With r2SCAN+U, we obtain for BaLa8CoSi6O26 (space group P1) a calculated E<sub>g</sub>^dir of 4.03 eV.
With DFT-HSE06, we obtain for Cs<sub>3</sub>NdAc<sub>2</sub>Te<sub>6</sub> (space group #12) (remark: 4f levels left out) a calculated E<sub>g</sub>^dir of 2.65 eV, a calculated E<sub>gap</sub> with SO coupling of 2.02 eV and a calculated direct gap E<sub>g</sub>,dir with spin-orbit coupling included of 2.47 eV.
Calculations on C<sub>10</sub>H<sub>18</sub>MnN<sub>4</sub>O<sub>10</sub> (space group #12) with r2SCAN+U+rVV10 yield a calculated E<sub>g</sub>^dir of 1.54 eV.
With DFT-HSE06, we obtain for VOF3 (space group Pc) a calculated E<sub>g</sub>^dir of 4.80 eV and a calculated E<sub>gap</sub> with SO coupling of 4.80 eV.
With DFT-HSE06, we obtain for C13H12O3 (space group P21) a calculated E<sub>g</sub>^dir of 3.83 eV and a calculated E<sub>gap</sub> with SO coupling of 3.76 eV.
Calculations on Sr<sub>2</sub>Zn(BO<sub>3</sub>)<sub>2</sub> (space group #12) with DFT-HSE06 yield a calculated E<sub>g</sub>^dir of 5.83 eV and a calculated E<sub>gap</sub> with SO coupling of 5.83 eV.
With DFT-HSE06, we obtain for Na<sub>2</sub>ThAs<sub>2</sub> (space group #164) a calculated E<sub>g</sub>^dir of 2.09 eV, a calculated E<sub>gap</sub> with SO coupling of 1.67 eV and a calculated direct gap E<sub>g</sub>,dir with spin-orbit coupling included of 2.02 eV.
Calculations on PuTlI₄ (space group C2/m) with DFT-HSE06 yield a calculated E<sub>g</sub>^dir of 2.31 eV.
Calculations on CsNaPdH<sub>2</sub> (space group #107) with DFT-HSE06 yield a calculated E<sub>g</sub>^dir of 1.61 eV and a calculated E<sub>gap</sub> with SO coupling of 0.79 eV.
With DFT-HSE06, we obtain for Cs<sub>2</sub>CdNp<sub>3</sub>S<sub>8</sub> (space group #8) a calculated E<sub>g</sub>^dir of 2.33 eV.
With DFT-HSE06, we obtain for KF (space group Fm-3m) a calculated E<sub>g</sub>^dir of 8.26 eV and a calculated E<sub>gap</sub> with SO coupling of 8.24 eV. As measured, it has a band gap of 10.8 eV.
With DFT-r2SCAN, we obtain for SrAgZn<sub>2</sub>F<sub>8</sub> (space group #82) a calculated E<sub>g</sub>^dir of 0.56 eV.
With DFT-HSE06, we obtain for C<sub>16</sub>H<sub>9</sub>MnO<sub>6</sub> (space group #2) a calculated E<sub>g</sub>^dir of 3.59 eV and a calculated E<sub>gap</sub> with SO coupling of 3.53 eV.
Calculations on Y<sub>2</sub>GeAt<sub>2</sub> (space group #166) with DFT-HSE06 yield a calculated E<sub>g</sub>^dir of 1.05 eV, a calculated E<sub>gap</sub> with SO coupling of 0.15 eV and a calculated direct gap E<sub>g</sub>,dir with spin-orbit coupling included of 1.00 eV.
With DFT-HSE06, we obtain for LiAg2AlF6 (space group Fm-3m) a calculated E<sub>g</sub>^dir of 4.85 eV, a calculated E<sub>gap</sub> with SO coupling of 4.17 eV and a calculated direct gap E<sub>g</sub>,dir with spin-orbit coupling included of 4.69 eV.
Calculations on Ca4As3 (space group Pbam) with r2SCAN+rVV10 yield a calculated E<sub>g</sub>^dir of 0.99 eV.
With DFT-HSE06, we obtain for Yb<sub>2</sub>MgS<sub>4</sub> (space group #227) a calculated E<sub>g</sub>^dir of 2.29 eV. Experimentally, it has a band gap of 2.5 eV (cubic).
Calculations on K<sub>2</sub>NaVS<sub>4</sub> (space group #31) with DFT-HSE06 yield a calculated E<sub>g</sub>^dir of 2.41 eV and a calculated E<sub>gap</sub> with SO coupling of 2.41 eV.
Calculations on MgB2H6 (space group P1) with DFT-HSE06 yield a calculated E<sub>g</sub>^dir of 6.59 eV and a calculated E<sub>gap</sub> with SO coupling of 6.55 eV.
With DFT-HSE06, we obtain for RaCrP<sub>2</sub>O<sub>7</sub> (space group #2) a calculated E<sub>g</sub>^dir of 4.75 eV and a calculated E<sub>gap</sub> with SO coupling of 4.69 eV.
With DFT-HSE06, we obtain for RbCuF<sub>4</sub> (space group #14) a calculated E<sub>g</sub>^dir of 3.31 eV and a calculated E<sub>gap</sub> with SO coupling of 3.07 eV.
With DFT-HSE06, we obtain for SrC<sub>4</sub>O<sub>4</sub>·3H<sub>2</sub>O (space group #2) a calculated E<sub>g</sub>^dir of 3.93 eV and a calculated E<sub>gap</sub> with SO coupling of 3.87 eV.
With DFT-HSE06, we obtain for La<sub>2</sub>S<sub>3</sub> (space group #12) a calculated E<sub>g</sub>^dir of 2.93 eV and a calculated E<sub>gap</sub> with SO coupling of 2.92 eV. Experiment gives La2S3 (phase not stated) a band gap of 3.0 eV. Experiment gives La2S3 (γ, Th3P4-defect structure, I-43d) an optical gap of 2.9 eV.
Calculations on Fe<sub>3</sub>NbV<sub>2</sub>(PO<sub>4</sub>)<sub>6</sub> (space group #146) with DFT-HSE06 yield a calculated E<sub>g</sub>^dir of 1.63 eV.